Calculated properties

HfZrN2 [No. 187]; DFT (PBEsol); elastic constant C13 133.6 GPa; elastic constant C33 557.5 GPa; elastic constant C44 127.0 GPa; directionally averaged bare plasma frequency 5.019 eV; free-carrier plasma energy in the ab plane 3.529 eV; c-axis Drude plasma frequency 7.119 eV
PbF2 [No. 225]; DFT-LDA (remark: without LO-TO splitting); highest phonon wavenumber at q = 0 (without LO–TO splitting) 259 cm^-1; vs measured: highest zone-centre phonon 257 cm⁻¹ (300 K, Raman scattering)
TaNbRu2 [P4/mmm]; PET-OMAD-S (machine-learned potential); VRH shear modulus G 75.86 GPa; VRH Young's modulus 205.6 GPa; elastic constant C11 376.5 GPa; elastic constant C12 146.9 GPa; elastic constant C13 189.0 GPa; elastic constant C33 325.2 GPa
hcp Mg [P63/mmc]; DFT (PBE) (remark: doubtful); DOS within ~0.4 eV of EF 0.376 states/eV per atom